Simulation summary

crystal & symmetry & system & theory & remark & result & experiment \\
\hline
ordered GaP$_{0.5}$As$_{0.5}$ & R-3m & - & DFT (r2SCAN) & - & lowest Γ-point phonon frequency excluding acoustic modes (imaginary reported as negative) 52.54 1/cm; κ$_{l}$,avg (300 K) 32.83 W m-1 K-1; κ$_{L}$ perpendicular to c at 300 K 33.78 W m-1 K-1; c-axis phonon thermal conductivity κ$_{ph}$ at T = 300 K 30.92 W m-1 K-1; Tr(κ$_{L}$)/3 at 300 K with zero isotopic mass variance 33.82 W m-1 K-1 & GaP0.5As0.5 (alloy, F-43m): thermal conductivity = 0.14 W/(cm K) (polycrystal, 273 K, Te-, Se- or Si-doped, n = 2-4e18 cm-3) \\
SiCN$_{2}$ & Pmn2$_{1}$ & (001) biaxial strain, ε = +2% & DFT-PBEsol & - & lowest Γ-point phonon frequency excluding acoustic modes (imaginary reported as negative) 118.2 1/cm; average ε$_{∞}$ 5.679; isotropically averaged refractive index n(λ → ∞) 2.383 & - \\
La2Mn2O3S2 & I4/mmm & - & PET-OMat-S (machine-learned potential) & - & lowest Γ-point phonon frequency excluding acoustic modes (imaginary reported as negative) 20.54 1/cm & - \\
AlZnTi & P-6m2 & - & DFT-PBEsol & - & lowest Γ-point phonon frequency excluding acoustic modes (imaginary reported as negative) 103.9 1/cm; phonon contribution to the basal-plane electrical resistivity at 300 K 53.25 μΩ-cm; phonon-limited resistivity along the c axis at 300 K 14.80 μΩ-cm; dimensionless electron–phonon coupling λ$_{el}$-ph 0.233; mean free path l$_{e}$ of conduction electrons at 300 K 7.847 nm & - \\
ordered Ga$_{0.75}$Al$_{0.25}$As & Cm & - & DFT (r2SCAN) & - & lowest Γ-point phonon frequency excluding acoustic modes (imaginary reported as negative) 57.39 1/cm & - \\
Ga$_{2}$Ag$_{2}$STe$_{3}$ & C2 & at 4.5 gigapascals & hybrid DFT (HSE06) & - & lowest Γ-point phonon frequency excluding acoustic modes (imaginary reported as negative) 25.63 1/cm & - \\
NiCuO$_{2}$ & C2/m & under biaxial strain of +1% in the (001) plane, other dimensions fixed & DFT (r2SCAN) & doubtful & lowest Γ-point phonon frequency excluding acoustic modes (imaginary reported as negative) 147.7 1/cm & - \\
In$_{3}$Rh$_{2}$ & P-3m1 & [0001] axis strained by -2.4%, remaining dimensions unchanged & PET-OMat-S (machine-learned potential) & - & lowest Γ-point phonon frequency excluding acoustic modes (imaginary reported as negative) 103.8 1/cm & - \\
CaLaAuCu & Amm2 & on the lattice of CaLaPdCu & DFT (r2SCAN) & - & lowest Γ-point phonon frequency excluding acoustic modes (imaginary reported as negative) 78.74 1/cm & - \\
Cd2ZnSe3 & Cmc21 & - & DFT (r2SCAN) & - & lowest Γ-point phonon frequency excluding acoustic modes (imaginary reported as negative) 30.72 1/cm; κ$_{l}$,avg (300 K) 4.433 W m-1 K-1; Tr(κ$_{L}$)/3 at 300 K with zero isotopic mass variance 4.503 W m-1 K-1 & Cd2ZnSe3 (alloy, P63mc): thermal conductivity = 2.449 W/(m K) (295 K, photopyroelectric diffusivity and effusivity) \\
strontium stannate & Imma & applied [001]–[100] shear of +6.75% & r²SCAN+D3(BJ)-ATM & - & lowest Γ-point phonon frequency excluding acoustic modes (imaginary reported as negative) 25.04 1/cm; average ε$_{∞}$ 3.969; isotropically averaged refractive index n(λ → ∞) 1.992 & - \\
ZnIr$_{2}$Zr & P4/mmm & (110) biaxial strain, ε = -0.75% & HSE12s & - & lowest Γ-point phonon frequency excluding acoustic modes (imaginary reported as negative) 134.6 1/cm & - \\
Al$_{3}$InNSb$_{3}$ & R3m & - & DFT-PBEsol & - & lowest Γ-point phonon frequency excluding acoustic modes (imaginary reported as negative) 33.54 1/cm & - \\
SnHfSSe$_{3}$ & P3m1 & at 1.5 gigapascals & r²SCAN+rVV10 & - & lowest Γ-point phonon frequency excluding acoustic modes (imaginary reported as negative) 25.88 1/cm & - \\
ordered MgSe$_{0.5}$Te$_{0.5}$ & R3m & (0001) biaxial strain, ε = -3.6% & DFT-PBEsol & - & lowest Γ-point phonon frequency excluding acoustic modes (imaginary reported as negative) 37.27 1/cm & - \\
Ni$_{3}$S & Cmcm & - & DFT (r2SCAN) & - & lowest Γ-point phonon frequency excluding acoustic modes (imaginary reported as negative) 81.20 1/cm & - \\
PbGe3Si & Imm2 & +3% uniaxial strain along [010], other dimensions held & DFT (r2SCAN) & - & lowest Γ-point phonon frequency excluding acoustic modes (imaginary reported as negative) 34.39 1/cm & - \\
In$_{2}$Co$_{3}$B$_{2}$ & Cmmm & - & DFT (r2SCAN) & - & lowest Γ-point phonon frequency excluding acoustic modes (imaginary reported as negative) 47.79 1/cm & - \\
scandium oxysulfide & P-3m1 & - & DFT-PBEsol & - & lowest Γ-point phonon frequency excluding acoustic modes (imaginary reported as negative) 194.3 1/cm; average ε$_{∞}$ 6.465; κ$_{l}$,avg (300 K) 15.54 W m-1 K-1; κ$_{L}$ perpendicular to c at 300 K 17.28 W m-1 K-1; c-axis phonon thermal conductivity κ$_{ph}$ at T = 300 K 12.06 W m-1 K-1; Tr(κ$_{L}$)/3 at 300 K with zero isotopic mass variance 15.70 W m-1 K-1 & - \\
rutile tin dioxide & P4$_{2}$/mnm & (100) biaxial strain, ε = -0.75% & PBEsol+D3(BJ)-ATM+SOC & - & lowest Γ-point phonon frequency excluding acoustic modes (imaginary reported as negative) 91.41 1/cm & - \\
triiron silicide & Fm-3m & ε_[001] = -0.8%, uniaxial & hybrid DFT (HSE06) & doubtful & lowest Γ-point phonon frequency excluding acoustic modes (imaginary reported as negative) -173.9 1/cm & - \\
AgYS$_{2}$ & P-3m1 & - & PET-OMAD-S+D3(BJ) (machine-learned potential) & - & lowest Γ-point phonon frequency excluding acoustic modes (imaginary reported as negative) 53.28 1/cm & - \\
CaH$_{4}$O$_{2}$BrCl & Cm & lattice fixed to that of SrH$_{4}$O$_{2}$BrCl & DFT-PBEsol & - & lowest Γ-point phonon frequency excluding acoustic modes (imaginary reported as negative) 46.97 1/cm & - \\
AlGa$_{3}$P$_{2}$Sb$_{2}$ & R3m & - & DFT-PBEsol & - & lowest Γ-point phonon frequency excluding acoustic modes (imaginary reported as negative) 38.68 1/cm & - \\